Calculated properties

ordered Sb2Se0.75S2.25 (P-1); HSE06+D3; computed direct gap E_g^dir 1.63 eV; crystallographic density D_x 5.28 g cm⁻³; E_compound − E_competing phases 3 meV per atom
NaBeAs (P63/mmc); HSE06; computed direct gap E_g^dir 2.10 eV; crystallographic density D_x 3.16 g cm⁻³; E_compound − E_competing phases -107 meV per atom; vs expt.: density 3.16 g/cm³ (Ni2In type, directly measured density)
Na3LaO3 (Pm-3m); r2SCANh; computed direct gap E_g^dir 2.08 eV; computed fundamental gap including spin–orbit effects 1.95 eV; crystallographic density D_x 3.71 g cm⁻³; E_compound − E_competing phases 27 meV per atom
La3GaO6 (Cmc21); r2SCANh; computed direct gap E_g^dir 5.43 eV; computed fundamental gap including spin–orbit effects 5.31 eV; crystallographic density D_x 6.15 g cm⁻³; E_compound − E_competing phases -6 meV per atom
BaCuScS3 (Cmcm); r2SCAN; computed direct gap E_g^dir 1.24 eV; vs expt.: optical gap 2.06 eV (at an unstated temperature, by diffuse reflectance, on a powder)
layered perovskite Ca3Ti2O7; HSE06; computed direct gap E_g^dir 4.12 eV; vs expt.: band gap 3.94 eV (single crystal, 300 K, optical absorption)
Cd2Ge2AsP3 (C2); HSE06; computed direct gap E_g^dir 1.35 eV
Gd3ScO6 (Cmc21); HSE06; computed direct gap E_g^dir 5.23 eV
CsTlHg2Se4 (I222); HSE06; computed direct gap E_g^dir 2.20 eV; computed fundamental gap including spin–orbit effects 2.04 eV; crystallographic density D_x 5.99 g cm⁻³; E_compound − E_competing phases 4 meV per atom
ZnPt3O6 (Cmmm); HSE06; computed direct gap E_g^dir 1.27 eV
tolovkite (IrSbS) (P213); HSE06; computed direct gap E_g^dir 2.32 eV; computed fundamental gap including spin–orbit effects 2.08 eV
Mn4H7 (P63/mmc); HSE06; computed direct gap E_g^dir 2.18 eV
wolframite-type ScTaO4 (P2/c); r2SCAN+rVV10; computed direct gap E_g^dir 4.69 eV
Ag2Ta4O11 (R-3c); r2SCANh; computed direct gap E_g^dir 3.89 eV; computed fundamental gap including spin–orbit effects 3.79 eV; crystallographic density D_x 9.05 g cm⁻³; E_compound − E_competing phases -15 meV per atom; vs expt.: band gap 3.9 eV (powder)
Rb2Al2Sb2O7 (P-3m1); HSE06; computed direct gap E_g^dir 4.79 eV
stannite-type Cu2CdSiTe4; r2SCANh; computed direct gap E_g^dir 1.32 eV; crystallographic density D_x 5.78 g cm⁻³; E_compound − E_competing phases -4 meV per atom; vs expt.: density 5.86 g/cm³ (stannite, 300 K, X-ray)